Simulation summary

arsenopyrite (FeAsS), (010) face, 14.0 Å slab by r²SCAN (remark: doubtful) => ionization energy 4.83 eV
monoclinic SnGeO4 (001) (P2/c, #13), 10.1 Å slab by PBE+D3(BJ) => electron affinity 6.64 eV
VSSe, 2D slab by rSCAN (remark: doubtful) => work function 5.55 eV
trigonal Rb4IrAuC4 (P-3m1, #164) by PBE => lattice constant a 5.515 Å, lattice constant c 10.53 Å, density 4.663 g/cm³, mean distance to the nearest neighbour 2.202 Å, shortest distance between two atoms 1.280 Å
cubic Pb2ZrSnO6 (Fm-3m, #225) by PBE => highest zone-centre vibration of the computed cell 780.8 cm⁻¹
Ni8GeSi3 (Pm), Au substituting for Ni (site 7 of 8), 12.5% Au by PBE => lattice constant a 5.195 Å, lattice constant b 3.794 Å, lattice constant c 7.365 Å, mean distance from the doped site to its 13 nearest neighbours 2.722 Å, change in volume per atom 6.834 %
omega-Zr (P6/mmm), neutral Zr vacancy (14-fold site), 36-atom cell, from the pure elements by r²SCAN (remark: doubtful: it includes the strain energy of another functional's geometry) => formation energy 3.30 eV
ordered chalcopyrite ZnSnP2 (110), 8.0 Å slab by PBEsol => ionization energy 5.17 eV; vs lab value: ZnSnP2 (I-42d): ionisation energy 5.2 eV
orthorhombic TaVTi2O8 (Immm, #71) by r²SCAN (remark: doubtful: it includes the strain energy of another functional's geometry) => energy of mixing from TaTiO4 and VTiO4 in the Cmmm structure -100.4 meV/atom
rhombohedral CdHgSTe (11-20) (R3m, #160), 4.4 Å slab by PBE+D3 => theoretical band gap 1.82 eV
InGaAl2O6 (R3), neutral Al-on-Ga antisite, 40-atom cell, from the pure elements by SCAN (remark: doubtful: it includes the strain energy of another functional's geometry) => formation energy -3.23 eV
monoclinic TaNbAl6 (C2/m, #12) by PBEsol => lowest optical phonon at the zone centre (negative if imaginary) 145.9 cm⁻¹
B2 IrAl (Pm-3m), (110) surface, 4.2 Å film by PBEsol => work function 5.07 eV
orthorhombic TaV2W3 (Cmmm, #65) by PET-OMat-S (machine-learned potential) => shear modulus (Hill average) 74.55 GPa, Young's modulus (Hill average) 202.5 GPa
monoclinic SnSiO4 (P2_1, #4), neutral silicon vacancy (V_Si), periodic cell with 24 atoms by HSE06@PBE => theoretical widest gap near the Fermi level 2.237 eV, theoretical gap between filled and empty levels 2.237 eV
cubic NiAs2, neutral nickel-on-arsenic antisite defect (Ni_As), As-rich limit, 24-atom supercell by PBEsol (remark: doubtful: it includes the strain energy of another functional's geometry) => formation energy 2.65 eV